Simulation summary

## CeLaSb2Te2 (space group P4mm), -1.5% [100] uniaxial strain
PBE+D3 results
net spin moment: 0.10 Bohr magnetons per atom

## B3N2P (space group Imm2), strained +3% in shear between [001] and [100]
GFN1-xTB (tight binding) results
remark: without LO-TO splitting
highest optical phonon frequency at Γ: 983 cm⁻¹

## LaIr2 (space group Fd-3m), uniaxial strain ∥ [110]: +2.4%, transverse dimensions constant
SevenNet-l3i5 (machine-learned potential) results
strain energy per atom: 7.868 meV per atom
stress along the uniaxial loading direction (positive for tension): 5.243 GPa

## cubic SrZrO3, +1% isotropic strain within the (111) plane
GGA-PBEsol results
me*: 0.49 mₑ

## Pb3HfTi2O9 (space group P4/mmm)
PBE0 results
calculated lowest direct bandgap: 3.764 eV

## Co2Pd (space group P-3m1), -2% isotropic strain within the (0001) plane
GGA-PBEsol results
lattice parameter a: 2.536 Å
lattice parameter c: 6.288 Å
density: 10.64 g/cc
mean nearest-neighbour (NN) spacing: 2.440 Å
shortest Pd–neighbor distance in the first coordination shell: 2.536 Å
longest Pd bond length in the first coordination shell: 2.641 Å

## C15 ZrV2 (space group Fd-3m), under biaxial strain of +1% in the (110) plane, other dimensions fixed
GGA-PBEsol results
mean nearest-neighbour (NN) spacing: 2.721 Å
shortest V–neighbor distance in the first coordination shell: 2.565 Å
longest V bond length in the first coordination shell: 2.590 Å

## BaGe (space group Cmcm)
PET-OMat-S (machine-learned potential) results
remark: without LO-TO splitting
highest optical phonon frequency at Γ: 179 cm⁻¹

## Zn2SeS (space group P3m1), +1% uniaxial strain along [11-20]
HSE results
calculated energy band gap: 2.68 eV

## TaAl3 (space group Cmmm)
LDA results
DOS near EF (about ±0.2 eV): 0.495 states/eV per atom
Fermi-surface average of vF: 5.462 10⁵ m/s

## AgSbCl4 (space group P3m1)
PBE+D3(BJ) results
mean atomic volume: 26.7 Å^3/atom

## NaCl-type LaAs, -3% isotropic strain within the (001) plane
GGA-PBEsol results
remark: doubtful
DOS near EF (about ±0.2 eV): 0.133 states/eV per atom

## Fe3Se4 (space group C2/m)
GGA-PBEsol results
calculated energy band gap: 0.00 eV
observed: band gap 0 eV (metallic, no gap)

## GaAl5As6 (space group Cm), +1% [100] uniaxial strain
PET-OMAD-S (machine-learned potential) results
strain energy per atom: 0.665 meV per atom
stress along the uniaxial loading direction (positive for tension): 0.946 GPa

## Fe2PtPd (space group Pmmm)
EAM (force field) results
shear modulus (VRH average): 57.67 GPa
E_VRH: 156.9 GPa

## In5PAs4 (space group I-4m2)
r²SCAN results
ΔEf: -0.38 eV atom⁻¹